Calculated properties

ZnSc2O4 in Fd-3m
functional: hybrid DFT (HSE06)
high-frequency relative permittivity: 3.82
refr. index: 1.96
birefringence magnitude: 0.000
reflectivity below the band gap: 0.104
clamped-ion polarisability: 9.61 Å³ per formula unit

Cu3MgScSe4 (copper magnesium scandium selenide) in No. 215
functional: DFT (r2SCAN)
high-frequency relative permittivity: 6.69
ionic dielectric constant: 2.61
refr. index: 2.59
birefringence magnitude: 0.000
reflectivity below the band gap: 0.196
clamped-ion polarisability: 30.7 Å³ per formula unit

BaSn3O4 (barium tin oxide) in No. 190
functional: hybrid DFT (HSE06)
high-frequency relative permittivity: 5.28
refr. index: 2.30
birefringence magnitude: 0.081
reflectivity below the band gap: 0.155
clamped-ion polarisability: 21.9 Å³ per formula unit

ZrPdSn intermetallic in No. 216
functional: hybrid DFT (HSE06)
high-frequency relative permittivity: 17.4
refr. index: 4.18
birefringence magnitude: 0.000
reflectivity below the band gap: 0.377
clamped-ion polarisability: 13.0 Å³ per formula unit

SrLaCuTe3 (strontium lanthanum copper telluride) in No. 63
functional: r2SCAN and r2SCAN+rVV10
high-frequency relative permittivity: 7.90
ionic dielectric constant: 7.41
refr. index: 2.81
birefringence magnitude: 0.166
reflectivity below the band gap: 0.226
clamped-ion polarisability: 31.5 Å³ per formula unit

rock-salt LiBr in Fm-3m
functional: hybrid DFT (HSE06)
high-frequency relative permittivity: 3.24
refr. index: 1.80
birefringence magnitude: 0.000
reflectivity below the band gap: 0.082
clamped-ion polarisability: 4.20 Å³ per formula unit
expt.: electronic permittivity 3.17, refractive index 1.784 (NaCl type, at 589 nm, 291 K)

K2SnBr6 in P4/mnc
functional: hybrid DFT (HSE06)
high-frequency relative permittivity: 3.33
refr. index: 1.83
birefringence magnitude: 0.027
reflectivity below the band gap: 0.085
clamped-ion polarisability: 29.8 Å³ per formula unit

tellurium dioxide in No. 62
functional: r2SCAN and r2SCAN+rVV10
high-frequency relative permittivity: 5.25
ionic dielectric constant: 71.4
refr. index: 2.29
birefringence magnitude: 0.588
reflectivity below the band gap: 0.154
clamped-ion polarisability: 5.94 Å³ per formula unit
expt.: TeO2 (alpha, tetragonal paratellurite, P41212): electronic permittivity 5.38 (single crystal, along c, 300 K, FT-IR reflectance); TeO2 (phase not stated): refractive index 2.35 (visible); TeO2 (tellurite, Pbca): size of the birefringence 0.35 (single crystal, at 671 nm)